Calculations on rhombohedral Sr2AgP [R-3m] with TPSSh yield a volume of 33.5 Å³/atom. Experimentally, Cu2CdSnSe4 (I-42m) has a volume of 24.26 Å³/atom (diffraction). With r²SCAN+D3(BJ)-ATM, we obtain for stannite Cu2CdSnSe4 a volume of 24.2 Å³/atom. With HSE06, we obtain for trigonal In6N2P3As [P3m1] a volume of 22.5 Å³/atom. Calculations on monoclinic Ag3Al5 [P2/m] with rev-vdW-DF2 yield a volume of 16.7 Å³/atom.